Crystal, Symmetry, Theory, Result, lab value
K2NiF4-type cesium tetrachlorocadmate, "I4/mmm, no. 139", evGW0 from r2SCAN, evGW0 direct band gap 6.80 eV, -
RhIrCu2, R3m, r2SCAN, ρ_calc 13.53 g/cm³; cohesive energy 5.04 eV atom⁻¹; density of states at the Fermi level 0.828 per eV per atom, -
cubic barium bismuthate, "Fm-3m, no. 225", r2SCAN, net spin moment 0.00 μ_B/atom, -
zirconium nitride chloride, "P-3m1, no. 164", HSE06, calculated Eg^dir 3.13 eV, "ZrNCl (R-3m): smallest direct gap 3.4 eV (at an unstated temperature, by optical absorption)"